DFT results

When Ti2NbZn in I4/mmm is calculated with DFT (r2SCAN), the heat of formation is -0.09 eV/atom.
We ran PET-OMAD-S (machine-learned potential) on tetragonal YScP2 in P4/mmm and found that its aggregate shear-wave velocity VS is 3.784 km/s and its Debye temperature from elastic constants is 458.5 K.
When Y2Ir3Ga in R-3m is calculated with PET-OMat-S (machine-learned potential), the c44 is 42.01 GPa, the Poisson's ratio νH in the Hill approximation is 0.324, the polycrystalline longitudinal sound velocity is 4.432 km/s, the aggregate shear-wave velocity VS is 2.263 km/s and the Debye temperature from elastic constants is 287.3 K.
When KSeBiS in Cm is calculated with DFT (PBEsol), the mass per unit volume is 4.850 g/cc, the mean nearest-neighbour (NN) spacing is 2.688 Å, the unit cell dimension a is 6.070 Å, the unit-cell edge length b is 5.999 Å, the unit cell dimension c is 6.754 Å and the β (conventional cell) is 90.77 °.
We ran DFT (PBEsol) on HfSi in Fm-3m and found that its c44 is 18.66 GPa, its Poisson's ratio νH in the Hill approximation is 0.338, its polycrystalline longitudinal sound velocity is 4.537 km/s, its aggregate shear-wave velocity VS is 2.247 km/s and its Debye temperature from elastic constants is 283.5 K.
We ran vdW-DF-cx on rhombohedral TlInSe2 in R3m and found that its calculated direct band gap is 0.524 eV. As measured, TlInSe2 (TlSe type, I4/mcm) has a smallest direct gap of 1.36 eV (single crystal, forbidden direct transition, extrapolated to zero pressure, optical absorption).
We ran DFT (r2SCAN) on tetragonal WP in I41md and found that its average volume per atom is 14.5 Å³ per atom. Experimentally, WP (Pnma) has a volume of 14.39 Å³/atom (diffraction).
We ran TM on half-Heusler MnCoTe and found that its density of states N(E) averaged over approximately EF ± 0.2 eV is 0.395 states/eV per atom, its average electron speed at the Fermi level is 4.926 10⁵ m/s, its spin polarization P close to the Fermi level is 100 % and its largest local magnetic moment (spin contribution) is 3.504 μB.
When orthorhombic Ti3MoIr2 in Cmmm is calculated with DFT (PBEsol), the density of states N(E) averaged over approximately EF ± 0.2 eV is 0.434 states/eV per atom.
We ran DFT (PBEsol) on monoclinic Na2PdO3 in C2/m and found that its GH is 57.35 GPa, its Hill-averaged Young's modulus is 144.6 GPa, its Poisson's ratio νH in the Hill approximation is 0.261, its polycrystalline longitudinal sound velocity is 5.942 km/s and its aggregate shear-wave velocity VS is 3.379 km/s.
We ran DFT (PBEsol) on Au2Ga2Sn in P-3m1 and found that its (ρλ)_c is 8.889 10⁻¹⁶ Ω m².
We ran DFT (PBEsol) on CuCo5 in P-62m and found that its density of states N(E) averaged over approximately EF ± 0.2 eV is 0.734 states/eV per atom, its spin polarization P close to the Fermi level is -57.07 %, its GH is 110.7 GPa, its Hill-averaged Young's modulus is 286.3 GPa, its c11 is 386.5 GPa and its c12 is 173.2 GPa.